Simulation summary

crystal, symmetry, system, method, remark, result, experiment
D022 TaAl3, I4/mmm, -1% biaxial strain in the (100) plane, EAM (force field), -, volume per atom 16.9 Å³ per atom, "unstrained TaAl3 (I4/mmm): volume = 15.75 Å³/atom (293 K, diffraction)"
trigonal Zr2PtS3Se3, P3m1, -, DD-r2SCANH, -, computed E_g 0.97 eV, -
trigonal AlGaInP3, P3m1, -, DFT (PBEsol), doubtful, "mean clamped-ion dielectric constant 10.02; Tr(κ_L)/3 at room temperature 31.70 W/(m·K); κ_L perpendicular to c at room temperature 36.08 W/(m·K); lattice contribution to the c-axis thermal conductivity at room temperature 22.95 W/(m·K); mean phonon thermal conductivity κ_ph at room temperature, excluding phonon-isotope scattering 32.24 W/(m·K); polarization-averaged long-wavelength refractive index 3.166", -
tetragonal Sn2NbTa2, P4/mbm, -, r2SCAN meta-GGA, doubtful: the cell is unstable against strain in DFT, second-order elastic constant C11 -113.9 GPa; second-order elastic constant C12 463.7 GPa; second-order elastic constant C13 129.1 GPa; second-order elastic constant C33 200.0 GPa; second-order elastic constant C44 99.21 GPa, -
RbCdInF6, P312, -, r2SCAN+D3(BJ)-ATM, -, lowest zone-center optical phonon frequency (negative if imaginary) 60.90 cm^-1; mean clamped-ion dielectric constant 2.008; polarization-averaged long-wavelength refractive index 1.417; double refraction (n_e − n_o) -0.058, -
orthorhombic Ge2Si, Imm2, -1.5% [001] uniaxial strain, PET-OMat-S (machine-learned potential), -, volume per atom 22.4 Å³ per atom, -
monoclinic Ir2SbAsSe2, P2_1, -2.25% [001] uniaxial strain, r2SCAN meta-GGA, without LO-TO splitting, maximum zone-center phonon frequency (no LO-TO splitting) 269 cm^-1, -
rhombohedral CaS2O6, R3, -, SevenNet-0+D3(BJ) (machine-learned potential), -, Voigt–Reuss–Hill shear modulus 8.64 GPa; Hill-averaged Young's modulus 21.78 GPa; second-order elastic constant C11 33.16 GPa; second-order elastic constant C12 15.44 GPa; second-order elastic constant C13 1.81 GPa; second-order elastic constant C33 33.52 GPa, -
trigonal V5Ti, P-3m1, -, DFT (PBEsol), -, computed E_g 0.00 eV, -
hexagonal Si3As4, P6_3/m, -, DFT (PBEsol), -, lowest zone-center optical phonon frequency (negative if imaginary) -116.4 cm^-1, -
rhombohedral AgAuCl6, R-3, "(0001) biaxial strain, ε = -0.5%", r2SCAN meta-GGA, -, volume per atom 24.2 Å³ per atom, -
tetragonal Ag2BeSiS4, I-42m, -, DFT (PBEsol), -, second-order elastic constant C44 34.38 GPa; maximum zone-centre phonon frequency ω_max of the modelled cell 582.8 cm^-1; ν (Hill average) 0.340; v_L (polycrystal) 5.204 km/s; polycrystalline transverse sound velocity 2.564 km/s; Debye temperature from elastic constants 323.6 K, -
cubic Fe4VMg, F-43m, -, DFT (PBEsol), doubtful, net spin moment 0.91 μ_B/atom, -
cubic ZnAu2Ti, Fm-3m, -, revTPSS, -, N(E) within ~0.2 eV of E_F 0.526 states/eV per atom; average Fermi velocity 4.911 10⁵ m/s, -
monoclinic Mg2As2S4BrCl, Cm, -, MACE-MPA-0 (machine-learned potential), -, volume per atom 22.7 Å³ per atom, -
tetragonal Zn2SSe, P-4m2, "(001) biaxial strain, ε = +2.4%", PET-OMAD-S (machine-learned potential), -, volume per atom 21.1 Å³ per atom, -
triclinic SbAs3O4F4, P1, -, SevenNet-l3i5+D3(BJ) (machine-learned potential), -, Voigt–Reuss–Hill shear modulus 8.49 GPa; Hill-averaged Young's modulus 20.83 GPa; maximum zone-centre phonon frequency ω_max of the modelled cell 768.6 cm^-1; alloy formation enthalpy from the P21 parent compounds AsOF and SbOF 6.887 meV atom⁻¹; ν (Hill average) 0.227, -
rhombohedral Ca2AsPS6, R3, "(0001) biaxial strain, ε = +1%", HSE12, -, computed minimum direct band gap 3.854 eV, -
Fe3RuCu2Al6, I4mm, -, rVV10+SOC, -, net spin moment 0.10 μ_B/atom, -
orthorhombic V2CSi, Pmn2_1, -, DFT (PBEsol), -, lowest zone-center optical phonon frequency (negative if imaginary) 147.1 cm^-1; electron-phonon mass enhancement parameter λ 0.339; average distance an electron travels between collisions at room temperature 4.685 nm, -
trigonal MgGeN2 (magnesium germanium nitride), P3m1, -2% [0001] uniaxial strain, DFT (PBEsol), -, computed E_g 0.25 eV, "MgGeN2 (Pna21): band gap = 4.28 eV (film, optical transmittance)"
trigonal Al2PdPt3Y2, P3m1, -, HSE06 hybrid DFT, -, computed E_g 0.00 eV, -
monoclinic Al2InScN4, C2/m, -, B3PW91, -, computed minimum direct band gap 3.644 eV, -
kesterite copper cadmium germanium sulfide, -, -, PET-OMat-S (machine-learned potential), -, lowest zone-center optical phonon frequency (negative if imaginary) 63.19 cm^-1, -